Simulation summary

Ni2GeSi (space group Pmm2), (110) surface, 4.6 Å film by DFT (PBE) -> workfunction 4.8 eV
MnCoCuAl (space group P4mm), (110) surface, 8.3 Å film by DFT (PBE) (remark: not the ground state) -> workfunction 4.6 eV
NaCl-type CHf (110), thickness t = 4.8 Å by DFT (PBE) -> workfunction 3.6 eV; vs measured: CHf (Fm-3m): work function = 4.63 eV
orthorhombic MoSi6Ti2 (001) (space group C222, #21), thickness t = 6.5 Å by r2SCAN meta-GGA -> workfunction 3.6 eV